{"compound": "CoNb2O6", "space_group": "P42/mnm", "method": "r2SCAN+U", "largest atomic moment [μB]": 2.62, "magnetisation [T]": 0.00, "lead of parallel spins over the best other order [meV per magnetic atom]": -3}
{"compound": "monoclinic lithium metaborate", "lab value": "optical gap 7.56 eV (vacuum-UV transmission cutoff), density 2.18 g/cm³", "method": "HSE06", "calculated least direct gap [eV]": 7.13, "density [g/cm³]": 2.17}